First-principles data

B4P2AsSb (Amm2), at 10 GPa by GLLB-SC -> calculated minimum direct band gap 1.037 eV
TeO2 (C2, #5), -3% (100) biaxial strain by hybrid DFT (HSE06) -> calculated minimum direct band gap 4.465 eV; vs experiment: unstrained TeO2 (alpha-TeO2 (paratellurite), P41212): smallest direct gap 3.79 eV (powder, diffuse reflectance spectroscopy)